Simulation summary

Calculations on IrMn7 in Fm-3m (+0.5% uniaxial strain along [001]) with GGA-PBEsol (remark: doubtful) yield a spin polarisation near the Fermi level of 6.47 %.
Calculations on NiWO4 in P2/c (spins 90° spiral) with r²SCAN yield a largest spin moment on one atom of 1.637 μB and an energy relative to the parallel start of -5.217 meV per Ni atom. Experimentally, NiWO4 (P2/c) has an ordered moment of 2.25 μB (for Ni, by neutron diffraction, on a single crystal).
With r2SCAN+rVV10, we obtain for Ge₄Sb₂S₇ in R3̄m, No. 166 (-3% [11̄00] uniaxial strain, lateral dimensions fixed) a mean distance to the nearest neighbour of 2.625 Å, a shortest distance from Ge to its first shell of neighbours of 2.626 Å and a longest distance from Ge to its first shell of neighbours of 2.696 Å.
With HSE, we obtain for Cd₃Be₂Se₅ in Imm2, No. 44 a computed smallest direct gap of 2.172 eV.
Calculations on Ti₃Ni₂Zn in P4/mmm, No. 123 (+2.25% shear, axes [001] and [110]) with GGA-PBEsol yield a density of states within about 0.2 eV of the Fermi level of 1.305 states/eV per atom, an energy relative to the unstrained cell of 1.266 meV/atom and a shear stress of 1.352 GPa.
With PET-OMat-S+D3(BJ) (machine-learned potential), we obtain for As2SSe2 in R-3m (remark: without LO-TO splitting) a top optical phonon of 258 cm⁻¹.
Calculations on C₇H₈Te in P2₁, No. 4 with rVV10 yield a hole mass (harmonic mean over directions) of 2.244 m_e.
Calculations on AlB2-type TiB2 in P6/mmm (+1.12% shear strain between [1-100] and [11-20]) with GGA-PBEsol yield a density of states within about 0.2 eV of the Fermi level of 0.130 states/eV per atom, an energy relative to the unstrained cell of 0.998 meV/atom and a shear stress of 3.396 GPa.
With GGA-PBEsol, we obtain for Pt₇Ni₄ in P1̄, No. 2 (biaxially strained by -2% in the (010) plane) a density of states within about 0.4 eV of the Fermi level of 1.499 states/eV per atom, a spin polarisation near the Fermi level of -28.53 %, a largest spin moment on one atom of 0.648 μB, an energy relative to the unstrained cell of 12.30 meV/atom and a mean in-plane stress, positive in tension of -7.250 GPa.
Calculations on HfAgSi₂ in P4/nmm, No. 129 with GGA-PBEsol yield a volume of 16.2 Å³ per atom.
Calculations on RbMgBiCl6 in P312 (at 4.5 GPa) with LDA yield a computed smallest direct gap of 3.627 eV.
With LDA, we obtain for Ni₃P (trinickel phosphide) in P6₃22, No. 182 a volume of 11.6 Å³ per atom. Measurements on Ni3P (I-4) find a volume of 10.98 Å³/atom (diffraction).
With HSE, we obtain for Ti₄CoNi₃ in Cm, No. 8 (Cm ordering, 25% unlike pairs) a computed band gap of 0.00 eV.
Calculations on Cr₃BP in Cmcm, No. 63 with PBEsol+DMFT yield a largest lasting moment of a d shell in the paramagnet of 0.473 μB, a largest instantaneous moment of a d shell of 1.972 μB and a mass enhancement of the quasiparticles of 1.467.
Calculations on Hf₂Zr₆ON in Fm3̄m, No. 225 with HSE yield a computed band gap of 0.00 eV.
Calculations on Ba₂SrAu in Pmmn, No. 59 with GGA-PBEsol yield an energy of formation of -0.34 eV per atom.
Calculations on NiIr₂Se₄ in C2/m, No. 12 ([001] axis strained uniaxially by -2.4%) with r2SCAN+rVV10 yield a density of states within about 0.2 eV of the Fermi level of 0.677 states/eV per atom.
Calculations on Cs₂NaFeBr₆ in Fm3̄m, No. 225 with PET-OMat-S (machine-learned potential) (remark: not the ground state) yield an energy of formation of -1.37 eV per atom.
Calculations on Rb₆OSe₂ in P3̄m1, No. 164 with MACE-MPA-0 (machine-learned potential) (remark: without LO-TO splitting) yield a top optical phonon of 256 cm⁻¹.
Calculations on Ba5LiZn4 in P4/mmm with GGA-PBEsol yield a bulk modulus of 20 GPa.
With PET-OMAD-S (machine-learned potential), we obtain for LaZnAl₂Sn in I4mm, No. 107 a lowest optical phonon at the zone centre (negative if imaginary) of 31.61 cm⁻¹.
Calculations on Mn₂IrRh₂PtAl₂ in P4̄m2, No. 115 with LDA yield a net moment of 1.10 μB per atom.
With PBEsol+DMFT, we obtain for TaMoN in P4/nmm, No. 129 a largest lasting moment of a d shell in the paramagnet of 0.046 μB, a largest instantaneous moment of a d shell of 1.709 μB and a mass enhancement of the quasiparticles of 1.052.
Calculations on TaSe₅ in Cmcm, No. 63 (3 GPa) with HISS yield a computed band gap of 0.00 eV.